At the r²SCAN+D3(BJ) level, KYSeS (C2/m) shows an average high-frequency dielectric constant of 4.623 and a directionally averaged long-wavelength refractive index of 2.150.

At the HSE level, InZn2PN4 (#31) shows a calculated bandgap energy of 2.8 eV.

At the GGA-PBEsol level, PbMg2GeP4 (#82) shows a wavenumber of the lowest-lying optical phonon at the Brillouin zone centre (negative if imaginary) of 72.88 cm⁻¹.

At the HSE level, ZrAgGa (F-43m) (remark: doubtful: the gap is so narrow that the bands may be inverted) shows an electron band mass of 0.09 m_e.

In the lab, PtFe (P4/mmm) shows a formation enthalpy of -45.9 kJ/mol (give or take 0.02). At the MS-PBEl level, PtFe (#129) (remark: doubtful: it relaxed to a cell whose proportions differ from the given one's by over 8%) shows a formation energy per atom of -0.2 eV per atom.

According to r²SCAN, CuLu2La (#99) has a calculated density of 8.598 g/cc, an avg. NN distance rNN of 3.103 Å, a unit-cell edge length a of 3.487 Å, a c-axis lattice parameter of 8.772 Å and a Lu-site bond distance averaged over the first neighbor shell of 3.415 Å.

At the LDA level, Ru3Mo (#194) shows a volume per atom of 14 Å³/atom.

According to HSE, Zn4CuRuLa2 (#38) has a formation energy per atom of -0.3 eV per atom.

According to AM05, Sc2CH2 (#164) (+1% (0001) biaxial strain) has an average DOS within approximately ±0.2 eV of the Fermi level of 0.148 states/eV per atom, a strain-induced change in total energy of 1.918 meV/atom and an average of the two in-plane principal stresses (tension taken as positive) of 2.814 GPa.

According to LDA, SnSrSe2 (#123) (remark: doubtful: the cell and its end members may not have kept one structure) has a formation energy referenced to the Fm-3m phases of SnSe and SrSe of 23.61 meV/atom.

According to PBEsol+DMFT, MgMoN2 (P63/mmc) (+3% biaxial strain in the (10-10) plane) has a long-time d-shell moment in the paramagnet (maximum over sites) of 0.028 μ_B and a max. instantaneous d moment of 1.657 μ_B.

According to GGA-PBEsol, V5Cr (Cmmm) (remark: doubtful: it relaxed to a cell whose proportions differ from the given one's by over 8%) has an average DOS within approximately ±0.4 eV of the Fermi level of 1.401 states/eV per atom.

At the HSE level, SrC2-II (C2/c) shows a mean Sr-site bond distance (CN = 8) of 2.881 Å.

At the GGA-PBEsol level, RhCr (#51) (remark: doubtful) shows a wavenumber of the lowest-lying optical phonon at the Brillouin zone centre (negative if imaginary) of -35.12 cm⁻¹.

At the GGA-PBEsol level, YNi3Al4 (Im-3m) (remark: doubtful: the cell and its end members may not have kept one structure) shows a formation energy referenced to the Pm-3m phases of YAl and NiAl of 541.0 meV/atom.

According to optB86b-vdW, ZnAu2SiSe2S2 (#5) (remark: doubtful: this method may have relaxed the cell to another structure than the given one) has a volume per atom of 22 Å³/atom.

According to r²SCAN, LuTi2InC (P4/mmm) has a calculated density of 7.716 g/cc, an avg. NN distance rNN of 2.360 Å, a unit-cell edge length a of 4.297 Å, a c-axis lattice parameter of 4.634 Å and a mean Lu-site bond distance (CN = 2) of 2.317 Å.

Experimentally, CeO2 (Fm-3m) has a static permittivity of 26 (cubic). At the GGA-PBEsol level, cubic CeO2 shows a static dielectric constant ε0 of 29.

At the LAK level, Ga3NAs2 (#119) shows a calculated direct band gap of 0.182 eV.

According to PET-MAD-S 1.6 (machine-learned potential), Zn3Sc6Cd2Mg (#65) has a bulk modulus K of 68 GPa.

According to r²SCAN, Cs3K2AgSb2 (R-3m) (remark: without LO-TO splitting) has an ω_max(Γ) of 178 cm⁻¹.

At the PET-MAD-S 1.6 (machine-learned potential) level, SrBaFr2F6 (#225) (-1% (111) biaxial strain) shows a volume per atom of 24 Å³/atom.

According to MACE-MPA-0 (machine-learned potential), KO2Cl (C2/c) (remark: without LO-TO splitting) has an ω_max(Γ) of 792 cm⁻¹.

At the GGA-PBEsol level, KPN2 (Fd-3m) shows a calculated density of 3.166 g/cc, an avg. NN distance rNN of 1.979 Å, a unit-cell edge length a of 7.439 Å and a mean K-site bond distance (CN = 20) of 3.139 Å.

At the GGA-PBEsol level, alpha-BeO (uniaxial strain ∥ [1-100]: +3.6%) shows a strain-induced change in total energy of 10.09 meV/atom and a uniaxial normal stress (compression negative) of 13.47 GPa.

At the r²SCAN level, HgPdTl2Cl6 (#12) (+3% shear deformation between [001] and [010]) shows a static dielectric constant ε0 of 11.

In the lab, CdGeAs2 (I-42d) shows a band gap of 0.53 eV (0 K). At the HSE level, chalcopyrite CdGeAs2 (I-42d) shows a calculated bandgap energy of 0.5 eV.

According to HSE, Sn2AuCo2 (#156) (pressure: 3 GPa) has a net magnetic moment μ of 0.7 μB per atom.

At the r²SCAN level, In2LaCsI6 (#146) (-0.8% (0001) biaxial strain) shows a calculated direct band gap of 2.318 eV.

At the HISS level, CoPSe (#31) (remark: doubtful) shows a calculated bandgap energy of 1.1 eV.

According to rVV10, POFCl2 (P21/c) (at 8 GPa) has a volume per atom of 16 Å³/atom.

According to PET-OMat-S (machine-learned potential), Ac2SeSBr2 (#115) (remark: without LO-TO splitting) has an ω_max(Γ) of 203 cm⁻¹.